First-principles data

We ran DFT-HSE06 on TiRh2Ga (I4/mmm) and found that its formation energy from the elements is -1.13 eV atom⁻¹. When ordered Mg0.5Hg0.5O (P63/mmc) is calculated with DFT-r2SCAN, the formation energy from the elements is -1.70 eV atom⁻¹. We ran DFT-r2SCAN on CuIrNi2Al4 (Pmm2) and found that its formation energy from the elements is -0.66 eV atom⁻¹. When Pt3Cu (I4/mmm) is calculated with DFT (LDA) (remark: doubtful: it includes the strain energy of another functional's geometry), the formation energy from the elements is -0.05 eV atom⁻¹. When Zr3Si4C7 (R3m) is calculated with r²SCAN+rVV10+SOC, the formation energy from the elements is -0.14 eV atom⁻¹. When Fe5Ni (P4/mmm) is calculated with DFT-PBEsol (remark: not the ground state), the formation energy from the elements is 0.07 eV atom⁻¹. We ran WC on Tl4H3F (I4/mmm) (remark: doubtful: it includes the strain energy of another functional's geometry) and found that its formation energy from the elements is -0.03 eV atom⁻¹. We ran MACE-MPA-0 (machine-learned potential) on zinc tantalate (Imm2) and found that its formation energy from the elements is -2.67 eV atom⁻¹. We ran PET-MAD-S 1.6 (machine-learned potential) on Mg3Se2Te (Imm2) and found that its formation energy from the elements is -1.33 eV atom⁻¹. When La3NbO7 (Cmcm) is calculated with DFT-r2SCAN, the formation energy from the elements is -3.58 eV atom⁻¹. When SnSc4Te7 (P-3m1) is calculated with rVV10, the formation energy from the elements is -0.99 eV atom⁻¹. When Zr2CAs (R3m) is calculated with TPSS, the formation energy from the elements is -1.07 eV atom⁻¹. We ran DFT-HSE06 on Ta3Ga (Pm-3n) and found that its formation energy from the elements is -0.14 eV atom⁻¹. When gallium tantalate (Cmmm) is calculated with DFT-PBEsol, the formation energy from the elements is -2.50 eV atom⁻¹. When Cu2NiSn (P4/mmm) is calculated with DFT-PBEsol, the formation energy from the elements is -0.06 eV atom⁻¹. In the lab, Cu2NiSn (alloy, Fm-3m) shows a formation enthalpy of -56.39 kJ/mol (298 K, tin solution drop calorimetry). We ran MACE-MPA-0 (machine-learned potential) on Au4SnSb (P4mm) and found that its formation energy from the elements is -0.06 eV atom⁻¹. When Ba3GeO5 (P-43m) is calculated with DFT-PBEsol, the formation energy from the elements is -2.56 eV atom⁻¹. When MgCu2O3 (Pmmn) is calculated with MACE-MPA-0 (machine-learned potential), the formation energy from the elements is -1.38 eV atom⁻¹. When In5AlSb3As3 (P3m1) is calculated with DFT-r2SCAN, the formation energy from the elements is -0.30 eV atom⁻¹. When Ba3Ti2S6 (I4/mmm) is calculated with MACE-MPA-0 (machine-learned potential), the formation energy from the elements is -1.76 eV atom⁻¹. When HgZn3S2Te2 (R3m) is calculated with r²SCAN+SOC (remark: doubtful: it includes the strain energy of another functional's geometry), the formation energy from the elements is -0.57 eV atom⁻¹. When ZnCdHgO3 (P1) is calculated with DFT (LDA), the formation energy from the elements is -1.18 eV atom⁻¹. When monoclinic gallium telluride is calculated with DFT (LDA) (remark: doubtful: it includes the strain energy of another functional's geometry), the formation energy from the elements is -0.29 eV atom⁻¹. In experiments on it, the formation enthalpy is -78.8 kJ/mol, or -0.40835 eV/atom (298 K, calorimetry). When V3W5 (Im-3m) is calculated with DFT-HSE06 (remark: doubtful: it includes the strain energy of another functional's geometry), the formation energy from the elements is -0.12 eV atom⁻¹.